Simulation summary

[PBEsol] full-Heusler MnRu2Sb: unit cell dimension a = 6.161 angstrom, mass per unit volume = 10.76 g/cm3, avg. NN distance rNN = 2.668 angstrom, average distance from Sb to its 8 nearest neighbors = 2.668 angstrom; vs experiment: a = 6.201 Å (L21, 298 K)
[r2SCAN] (11-20) AsN2PV4 surface in No. 187, 7.5 Å film: electronic density of states near the Fermi level (within about 0.2 eV) = 0.648 states/eV per atom
[PET-OMat-S (machine-learned potential)] ClCuH3N in No. 199, neutral nitrogen on the chlorine site, 48-atom cell, from the pure elements: formation energy = 5.63 eV
[HSE06] ZnAl2SiAs4 in I-42m: C33 = 116.8 GPa, C44 = 58.87 GPa, Hill-averaged Poisson ratio = 0.249, longitudinal sound speed in the polycrystalline material = 5.726 km/s, S-wave velocity of the polycrystalline material = 3.309 km/s, Debye temperature from elastic constants = 388.5 K
[r2SCAN] Bi2O6S in No. 15, hydrogen-for-oxygen substitution (site 1 of 3), 4.17% H: unit cell dimension a = 14.49 angstrom, lattice constant b = 4.232 angstrom, cell length c = 8.180 angstrom, ⟨dNN⟩ at the dopant site = 1.354 angstrom, ΔV_atom/V_atom = 2.228 %
[SOGGA11] Mo2S3 (molybdenum sesquisulfide) in No. 11: mean atomic volume = 16.0 Å³ per atom; vs experiment: volume 16.48 Å³/atom (diffraction)
[HSE06] Pt2Si in I4/mmm, Li substituting for Pt, 1 in 32: substitution energy = 1.01 eV
[r2SCAN] Hf4PSi in No. 124, vanadium-for-hafnium substitution, 1 in 16: substitution energy = 1.20 eV
[r2SCAN] InAl3As2Sb2 in R3m: mean atomic volume = 27.5 Å³ per atom
[r2SCAN] CaYZn4 in Immm: mean atomic volume = 20.6 Å³ per atom
[LDA+U] KNaLaTaO5 in P4/nmm, Ti substituting for Ta, 1 in 4: total spin magnetic moment of the cell = 1.001 μ_B, maximum local spin moment = 0.179 μ_B
[r2SCAN+SOC] BaSn2Ge2 in I4/mmm, Sr substituting for Ba, 1 in 5: electronic density of states near the Fermi level (within about 0.4 eV) = 0.362 states/eV per atom